* TiPbTeO6 in P312: SevenNet-0 (machine-learned potential) lowest q = 0 optical phonon frequency ν_opt (minus sign if imaginary) 58.08 1/cm
* Y4ZnGa3 intermetallic in P4/mmm: mBEEF average DOS within approximately ±0.2 eV of the Fermi level 0.493 states/eV per atom
* ZrTe in P-6m2, -1.5% uniaxial strain along [11-20]: DFT-PBEsol volume 23.1 Å³ per atom [observed: unstrained ZrTe (P-6m2): volume = 23.63 Å³/atom (diffraction)]
* RbCdYF6 in P312, on the lattice of RbCdBiF6: DFT-PBEsol static εr 6.4
* ordered Sn0.3Si0.7 in I-4m2, keeping the Ge3Si7 lattice: DFT-PBEsol (remark: without LO-TO splitting) highest-frequency Γ mode without LO–TO splitting 540 1/cm
* HfSnGe2O8 in Pmmm: DFT-PBEsol incompressibility 217 GPa
* lanthanum aluminum oxide (La3AlO) in Pm-3m, +1.12% [110]/[001] shear strain: LAK calculated energy gap 0.00 eV
* Hg2Al intermetallic in P63mc: r²SCAN+rVV10 average DOS within approximately ±0.2 eV of the Fermi level 0.349 states/eV per atom